RbCaAs [P4/nmm]
functional: r2SCAN+rVV10
compression modulus: 24 GPa

magnesium tetraboride (MgB4) [Pnma]
functional: r²SCAN
compression modulus: 165 GPa

Li2PbO3 [C2/c]
functional: r²SCAN
compression modulus: 92 GPa

Na2Mg(CO3)2 [R-3]
functional: r²SCAN
compression modulus: 76 GPa
measured: bulk modulus 68.6 GPa (single crystal, synchrotron single-crystal XRD in a diamond-anvil cell)